DFT results

With HSE06+D3, we obtain for Ga$_3$Se$_7$W$_2$ [P$\bar{6}$] a net magnetic moment of 0.00 μB per atom.

Calculations on In$_2$MoS$_2$ [R$\bar{3}$m] with vdW-DF-cx yield a net magnetic moment of 0.00 μB per atom.

With DFT-r2SCAN, we obtain for RbS$_2$Ta [P6$_3$/mmc] a net magnetic moment of 0.00 μB per atom.

With DFT-r2SCAN, we obtain for Al$_2$CaZn$_2$ [I4/mmm] a net magnetic moment of 0.00 μB per atom.

Calculations on RhTa$_2$V [Fm$\bar{3}$m] with revTPSS yield a net magnetic moment of 0.00 μB per atom.

With DFT-HSE06, we obtain for O$_6$Si$_2$Ti [C2/c] a net magnetic moment of 0.00 μB per atom.

Calculations on NbO$_6$TaZn [P2$_1$2$_1$2] with DFT-HSE06 yield a net magnetic moment of 0.00 μB per atom.

With DFT-r2SCAN, we obtain for CoNiP$_6$ [C2/m] a net magnetic moment of 0.00 μB per atom.

Calculations on F$_3$Li$_3$MgNiO$_2$ [I4mm] with DFT-r2SCAN yield a net magnetic moment of 0.00 μB per atom.

Calculations on FePd$_3$ [I4/mmm] with DFT-r2SCAN yield a net magnetic moment of 1.04 μB per atom. As measured, FePd3 (Pm-3m) has a saturation moment per atom of 1.09 μB (experimental moment per formula unit).

With DFT-PBEsol, we obtain for alpha-PbO2-type germanium oxide a net magnetic moment of 0.00 μB per atom.

Calculations on MgH2 [P-31m] with DFT-HSE06 yield a net magnetic moment of 0.00 μB per atom.

With DFT-r2SCAN, we obtain for MAX-phase niobium gallium carbide a net magnetic moment of 0.00 μB per atom.

Calculations on CHfNTa [P4/mmm] with DFT-r2SCAN yield a net magnetic moment of 0.00 μB per atom.

With DFT-r2SCAN, we obtain for Li$_3$N$_8$Ti$_5$ [R$\bar{3}$m] a net magnetic moment of 0.00 μB per atom.

Calculations on Sc4AlB4N3 [R-3m] with DFT-PBEsol yield a net magnetic moment of 0.00 μB per atom.